DFT results

compound, symmetry, case, lab value, functional, remark, result
Mn₂FeSn, "F4̄3m, No. 216", -, -, PBEsol, doubtful, enthalpy of formation 0.08 eV per atom
Mg₂Ag₄Si₂SeS₇, "Pm, No. 6", -, -, PBEsol, -, average distance between each Se atom and its closest neighbour 2.269 angstrom; average distance between each S atom and its closest neighbour 2.143 angstrom
Na₂Cu₂SeTe, "P6̄m2, No. 187", -, -, OFR2, -, enthalpy of formation -0.56 eV per atom
V2MoFe, Fm-3m, -, -, r²SCAN, -, minimum optical phonon frequency ω_min at the Γ point (imaginary modes negative) 232.5 1/cm
SnBr₂ (tin dibromide), "C2/m, No. 12", uniaxial strain ∥ [100]: +0.75%, "unstrained SnBr2 (Pnma): band gap = 3.4 eV (powder, 300 K, diffuse reflectance)", HSE06, -, calculated smallest direct gap 2.734 eV
Cr₃MnGa₂, "P4mm, No. 99", -, -, PBEsol, -, electronic DOS in a window of about ±0.2 eV centered on the Fermi energy 0.750 states/eV per atom; polycrystalline shear modulus in the Voigt-Reuss-Hill approximation 113.2 GPa; Young's modulus (Voigt–Reuss–Hill average) 289.2 GPa; c11 361.4 GPa; c12 143.9 GPa; c13 161.6 GPa
Ga₄BrCl₃, "Cm, No. 8", -, -, r2SCAN+D3(BJ), doubtful: it relaxed to a cell whose proportions differ from the given one's by over 8%, mean atomic volume 26.5 Å^3/atom
Ba₂AuSb, "Fm3̄m, No. 225", -, -, rVV10, doubtful: it includes the strain energy of another functional's geometry, enthalpy of formation -1.02 eV per atom
ZrCoNiSi₂, "I4̄m2, No. 119", uniaxial strain ∥ [001]: -2%, -, r²SCAN, -, minimum optical phonon frequency ω_min at the Γ point (imaginary modes negative) 162.5 1/cm
CsZnSb, "F4̄3m, No. 216", -, -, LDA, without LO-TO splitting, ω_max(Γ) 110 1/cm
Pd₅Ge₇, "I4mm, No. 107", -, -, PBEsol, -, mean atomic volume 17.1 Å^3/atom
Ba₄Pd₄Te₃Se, "Imm2, No. 44", -, -, r²SCAN, -, minimum optical phonon frequency ω_min at the Γ point (imaginary modes negative) 51.02 1/cm
HfCuSn, "P4/nmm, No. 129", -, -, PBEsol, -, "minimum optical phonon frequency ω_min at the Γ point (imaginary modes negative) 38.68 1/cm; ρ_ph(300 K) in the ab plane 23.11 micro-ohm cm; ρ_c (phonon-limited, 300 K) 33.67 micro-ohm cm; electron-phonon coupling parameter 0.421; electron mean free path at room temperature 6.643 nm"
ZrPdNiGa, "F4̄3m, No. 216", -, -, SevenNet-0 (machine-learned potential), -, minimum optical phonon frequency ω_min at the Γ point (imaginary modes negative) 54.99 1/cm
LaAg2Ga2, I4/mmm, -, -, r²SCAN, doubtful, minimum optical phonon frequency ω_min at the Γ point (imaginary modes negative) 52.13 1/cm
CaPb2I6, C2/m, -, -, LDA, -, calculated smallest direct gap 2.425 eV
Sc2Co3Al, R-3m, -, -, r²SCAN, -, electronic DOS in a window of about ±0.2 eV centered on the Fermi energy 1.092 states/eV per atom
Sn₃SiGe₄, "Amm2, No. 38", (100) in-plane biaxial strain of -0.5%, -, r²SCAN, -, unit cell dimension a 4.242 angstrom; unit cell dimension b 8.422 angstrom; unit-cell parameter c 11.97 angstrom; mass density 5.239 g cm⁻³; mean nearest-neighbor separation 2.529 angstrom; minimum first-shell coordination distance d_min of Si 2.516 angstrom
LaRu₂Ga₂, "I4/mmm, No. 139", -, -, HSE06, without LO-TO splitting, ω_max(Γ) 275 1/cm
HgBe3Te4, Amm2, -, -, rSCAN, -, calculated smallest direct gap 1.318 eV
YPdP, F-43m, -, -, rSCAN, -, mean atomic volume 20.2 Å^3/atom
CoIn, Pm-3m, -, -, HSE06, doubtful; without LO-TO splitting, ω_max(Γ) 157 1/cm
Au2AgZn, P4mm, -, -, HSE06, -, electronic DOS in a window of about ±0.2 eV centered on the Fermi energy 0.224 states/eV per atom; mean Fermi speed 13.81 10⁵ m/s
ZnNiSb₂, "P3̄m1, No. 164", with the lattice vectors of AuNiSb₂, -, AM05, -, electronic DOS in a window of about ±0.2 eV centered on the Fermi energy 0.407 states/eV per atom; mean Fermi speed 6.455 10⁵ m/s